Simulation summary

- Ag2 Sb1 Zn1 (P2/m): r2SCAN+rVV10 magnetization M 0.00 μB/atom
- H3 Mg1 Ni1 (Pm-3m): r2SCAN average volume per atom 7.3 Å³ per atom
- In2 Mg1 O5 Sr1 (Pnnm): r2SCAN density 5.97 g/cm³, decomposition energy (negative if stable) 52 meV/atom, cohesive energy (E_coh) 4.85 eV per atom
- O7 Ru1 V2 (I-42d): r2SCAN+rVV10 average volume per atom 14.0 Å³ per atom
- O6 Pd1 V2 Zn1 (C2/m): r2SCAN+U calculated lowest direct bandgap 0.83 eV
- La2 Sn1 Sr1 Te2 (P-3m1): r2SCAN magnetization M 0.00 μB/atom
- Sb1 Sc1 Se2 (C2/m): r2SCAN+rVV10 magnetization M 0.00 μB/atom
- βII-lithium orthovanadate: HSE06 calculated E_gap 5.74 eV; vs measured: optical gap 3.87 eV (single crystal, UV-visible transmission edge)
- Fe1 Ge1 H1 Y1 (P4/nmm): r2SCAN average volume per atom 14.7 Å³ per atom
- La1 Sr1 (I-4m2): r2SCAN average volume per atom 46.3 Å³ per atom
- Lu3 Mg1 N5 Zr1 (P3m1): r2SCAN E_form -1.84 eV per atom
- Ga1 N4 P1 Ti1 (I-4): HSE06 calculated lowest direct bandgap 3.65 eV, calculated band gap including spin-orbit coupling 3.39 eV